First-principles data

monoclinic Ta3O6N (Cm, no. 8) by a search for surface states (r2SCAN) → calculated band gap of the surface at the semilocal level 1.86 eV
Nd6Ge3Se14 (P3) by r2SCAN+rVV10 → V/N 26 A^3/atom
trigonal PbNi2F6 (P-31m, no. 162) by r2SCAN+U → compression modulus 81 GPa
rock-salt yttrium bismuthide (Fm-3m, no. 225) by r2SCAN+rVV10 → theoretical density 7.93 g/cm³, energy above the convex hull of competing phases -269 meV atom⁻¹, cohesive energy 4.58 eV atom⁻¹, DOS at EF 0.11 per eV per atom
monoclinic Ba2InSe4 (P21/c, no. 14) by HSE → calculated lowest direct bandgap 2.01 eV, calculated band-gap energy (incl. SOC) 1.98 eV
monoclinic Ag3BiTe4 (C2/m, no. 12), (001) slab by r2SCAN+rVV10 → work function Φ 4.3 eV
TlNb6Te8 (P-3) by r²SCAN → V/N 25 A^3/atom
hexagonal Sr3Ta6Si4O26 (P-62m, no. 189) by HSE → calculated energy band gap 4.8 eV
orthorhombic ZrTiZnN (Cmcm, no. 63) by r²SCAN → E_form -1.2 eV atom⁻¹
CaAuAl (Pnma), neutral Al vacancy by r²SCAN → change in total cell magnetization due to one vacancy 0.00 Bohr magnetons
rhombohedral CdAl4Sb4S (R3m, no. 160), neutral S vacancy defect, in the sulfur-rich limit by r2SCAN+rVV10 → energy of formation 3.5 eV
tetragonal tantalum arsenide (I41md, no. 109), (103) slab by RPBE (remark: on the As side of (103), next to Ta) → final-state energy EFS for CO2 dissociation (adjacent fragments, RPBE) -0.73 eV
cubic SrPd3O4 (Pm-3n, no. 223), (211) slab by r²SCAN → work function Φ 4.5 eV
Ti2PtN (Cmcm), dilute Si solute by r²SCAN → enthalpy of solution of Si substituting for N 2.51 eV, solution energy of Si on the N site at saturation 3.71 eV, relaxation volume of Si on the N site 14.2 Å^3
rhombohedral CaPdF6 (R-3, no. 148) by a search for hops corrected in HSE06 (with a learned potential, which alone relaxed some or all structures) (remark: here with no correction for the supercell's size) → HSE06 migration energy for three-dimensional vacancy-mediated F diffusion 0.692 eV
triclinic Ag16MnGe7O24 (P1, no. 1) by HSE → calculated energy band gap 1.5 eV
orthorhombic trinickel boride (Pnma, no. 62) by r²SCAN → compression modulus 251 GPa
trigonal InSnSb (P3m1, no. 156), He at an interstitial site by r2SCAN+rVV10 → He binding energy (one added atom) -1.02 eV, volume change on inserting one He atom 11.2 Å^3, change in total magnetization of the cell upon insertion of one He atom 0.00 Bohr magnetons
orthorhombic La2NiO4 (Cmce, no. 64), Be at an interstitial site by r2SCAN+U → volume change on inserting one Be atom 8.1 Å^3, change in total magnetization of the cell upon insertion of one Be atom 2 Bohr magnetons
trigonal Ta3MnFe8 (P3m1, no. 156), (10-13) slab by r²SCAN → surface formation energy 2.8 J/m²
ScIn2S4 (C2/m) by HSE → calculated lowest direct bandgap 2.69 eV
LaPd2Ga2 (P4/nmm), neutral Pd vacancy, Pd-rich by r²SCAN → energy of formation 1.4 eV
Pb5ZrTi4O15 (Cmm2) by HSE → calculated band-gap energy (incl. SOC) 3.29 eV, theoretical density 7.55 g/cm³, energy above the convex hull of competing phases 16 meV atom⁻¹
rhombohedral Zr3O (R32, no. 155) by LDA → V/N 17 A^3/atom; vs experiment: Zr3O (R-3c): volume 17.83 Å³/atom (diffraction)
rhombohedral Pd2Ag3 (R-3m, no. 166) by r²SCAN → shear modulus of elasticity 43 GPa, Young's modulus 116 GPa
rhombohedral cesium hexabromouranate(V) (R-3, no. 148) by r2SCAN+rVV10 → V/N 36 A^3/atom
orthorhombic zirconium monoboride (Cmcm, no. 63) by GGA-PBEsol → V/N 13 A^3/atom
orthorhombic CaPdCu (Imma, no. 74) by r²SCAN → V/N 18 A^3/atom
orthorhombic Y3Ag4Al4 (Immm, no. 71) by r²SCAN → E_form -0.4 eV atom⁻¹
B27 titanium monosilicide, (210) slab by BEEF-vdW, on RPBE's structures → BEEF-vdW oxygen adsorption energy E_ads -1.50 eV
cubic ZrPtCu4 (F-43m, no. 216) by r²SCAN → compression modulus 184 GPa
monoclinic Ba4Ge2O (P21/m, no. 11), (110) slab by r²SCAN → Ead (intact N2, r2SCAN) -0.84 eV